Simulation summary

According to SOGGA11, B2PAs (P-4m2) (at 12 GPa) has a lowest optical phonon at the zone centre (negative if imaginary) of 230.2 cm⁻¹. At the DFT-HSE06 level, Al₂ZnW (I4/mmm) (remark: without LO-TO splitting) shows a highest zone-center phonon frequency of 395 cm⁻¹. At the DFT-r2SCAN level, Ga₂SeSTe (Cc) shows a mean electronic relative permittivity of 6.073 and a long-wavelength refractive index (mean over directions) of 2.464. According to DFT-PBEsol, Cd₂BaP₂ (P3̄m1) has a calculated smallest direct gap of 0.775 eV. In the lab, it shows a band gap of 1.46 eV (powder, photoluminescence).